First-principles data

At the LDA level, In4AlGaSe3S3 (Cm) (at 1.5 GPa) shows a conduction-band effective mass of 0.28 mₑ.
At the SCAN level, FeTe (Fm-3m) (remark: not the ground state) shows a magnetization M of 1.65 μB/atom.
At the PET-OMat-S (machine-learned potential) level, GaBP2 (P3m1) shows a heat of formation of -0.14 eV per atom.
At the PET-OMat-S (machine-learned potential) level, CoMnTe2S2 (Pm) (+2.4% biaxial strain in the (001) plane) shows an elastic strain energy of 13.28 meV per atom and an average in-plane stress (σ_xx + σ_yy)/2 (tensile > 0) of 4.488 GPa.
According to GFN1-xTB (tight binding), ordered GaP0.6As0.4 (R3m) has a Voigt–Reuss–Hill shear modulus of 35.17 GPa, a VRH Young's modulus of 89.14 GPa, an elastic modulus C11 of 116.3 GPa, an elastic modulus C12 of 41.08 GPa, an elastic modulus C13 of 33.73 GPa and an elastic modulus C33 of 124.8 GPa.
According to r2SCAN, FeSrCO2 (P4/mmm) has an electronic DOS in a window of about ±0.2 eV centered on the Fermi energy of 0.240 states/eV per atom, a spin polarization P close to the Fermi level of 13.68 % and a maximum local spin moment of 2.778 Bohr magnetons.
At the HSE06 level, FeBaO3 (Pm-3m) (+1.5% shear strain between [001] and [110]) shows a magnetization M of 0.80 μB/atom. In the lab, unstrained FeBaO3 (cubic perovskite, Pm-3m) shows a saturation moment per atom of 0.7 μB (powder, in a saturating field, magnetisation).
According to LDA, a sheet of BiSbSe3 (+2% biaxial strain in its plane) has a lowest zone-centre optic mode frequency (negative when imaginary) of 48.38 cm-1.
According to PBE0, BiAgPCl (Pmn21) (+1.5% uniaxial strain along [100], other dimensions held) has a calculated direct band gap of 1.568 eV.
According to MACE-MPA-0 (machine-learned potential), Co11Rh (Pmm2) has a Voigt–Reuss–Hill shear modulus of 94.17 GPa, a VRH Young's modulus of 244.5 GPa, a Poisson's ratio from the Hill-averaged bulk and shear moduli of 0.298, a longitudinal sound speed in the polycrystalline material of 5.957 km s⁻¹, a polycrystalline transverse sound velocity of 3.194 km s⁻¹ and an elastic-constant Debye temperature T_D of 473.8 K.
At the LDA level, GeSc2Se2Te2 (I-4m2) (+1.6% biaxial strain in the (001) plane) shows a cell volume per atom of 25.7 Å³/atom.
At the PBEsol level, tetragonal TiPbO3 shows a cell volume per atom of 12.6 Å³/atom. In experiments on it, the volume is 12.66 Å³/atom (90 K, diffraction).
According to GW (G0W0 from PBE), AlSb (+2% biaxial strain in the (001) plane) has a calculated energy gap of 1.40 eV. When unstrained AlSb (zincblende, F-43m) is measured, the band gap is 1.6 eV (0 K).
At the LDA (VWN) level, a sheet of VReS4 (+2% biaxial strain in its plane) shows a calculated energy gap of 0.74 eV.
At the PBEsol level, ZnMoTa2 (Fm-3m) shows a cell volume per atom of 16.1 Å³/atom.
At the r2SCAN level, BiMgCs (P4/nmm) shows a D_calc of 5.239 g/cm3, a nearest-neighbor distance averaged over all atoms of 3.306 Å, an a of 5.036 Å, a lattice parameter c of 9.153 Å and an average nearest-neighbor distance at the 9-coordinate Cs site of 4.021 Å.
According to r2SCAN, In2B3N3P2 (Cm) has a calculated energy gap of 0.91 eV.
At the rev-vdW-DF2 level, a 2D sheet of TaS2 shows an electronic DOS in a window of about ±0.2 eV centered on the Fermi energy of 0.760 states/eV per atom and an average in-plane Young's modulus of the sheet of 105.5 N/m.
According to r2SCAN, VNb2TaO10 (Pm) (+2% uniaxial strain along [010], other dimensions held) has a nearest-neighbor distance averaged over all atoms of 1.834 Å, a minimum first-shell distance around V of 1.600 Å and a maximum distance from V to its first-shell neighbors of 2.024 Å.
At the WC level, Pd10HfCa (P6/mmm) shows an electronic DOS in a window of about ±0.4 eV centered on the Fermi energy of 0.751 states/eV per atom.
According to rVV10, SnSO4 (Pnma) (at 3 GPa) has a calculated direct band gap of 3.835 eV.
According to PET-OMat-S (machine-learned potential), Al5Cu4Au (C2/m) has a lowest zone-centre optic mode frequency (negative when imaginary) of 73.23 cm-1.
At the PET-MAD-S 1.6+D3(BJ) (machine-learned potential) level, WS2 (P63/mmc) (+2.4% biaxial strain in the (0001) plane, other dimensions held) shows an elastic strain energy of 21.39 meV per atom and an average in-plane stress (σ_xx + σ_yy)/2 (tensile > 0) of 7.680 GPa.
At the PBEsol level, WTiCS (P-6m2) (on the lattice of TiWNS) shows an electronic DOS in a window of about ±0.2 eV centered on the Fermi energy of 0.419 states/eV per atom.
At the PBE level, phenacite-type Ge3N4 (+3% biaxial strain in the (0001) plane) (remark: doubtful) shows a mean high-frequency relative permittivity of 5.612 and a directionally averaged long-wavelength refractive index of 2.369. In experiments on unstrained Ge3N4 (Fd-3m), the refractive index is 2.4 (Brillouin scattering combined with laser ultrasonics).
According to PBEsol, Y2O2Se (I4/mmm) has a bulk modulus B_0 of 90 GPa.
At the LDA level, hP12-WB2 (P63/mmc) shows a cell volume per atom of 8.9 Å³/atom. In the lab, WB2 (P63/mmc) shows a volume of 8.91 Å³/atom (diffraction).
According to PBEsol, NbTiHf2N4 (R3m) (-1% biaxial strain in the (0001) plane) has a strain perpendicular to the (0001) plane of 0.904 %.
According to r2SCAN, V5ZrCN5 (P3m1) (+1% biaxial strain in the (0001) plane) has an a of 2.876 Å, a lattice parameter c of 15.61 Å, a D_calc of 6.355 g/cm3, a nearest-neighbor distance averaged over all atoms of 2.077 Å, a minimum first-shell distance around N of 2.048 Å and a maximum distance from N to its first-shell neighbors of 2.491 Å.
According to r2SCAN, In9Co2K (P6/mmm) (at 1 GPa) has an electronic DOS in a window of about ±0.4 eV centered on the Fermi energy of 0.278 states/eV per atom.
According to MACE-MPA-0 (machine-learned potential), SnPb2S2Se (Imm2) (-1.5% biaxial strain in the (001) plane) has an elastic strain energy of 3.137 meV per atom and an average in-plane stress (σ_xx + σ_yy)/2 (tensile > 0) of -1.223 GPa.
At the HSE06 level, AlY2N3 (Immm) shows a calculated direct band gap of 2.302 eV.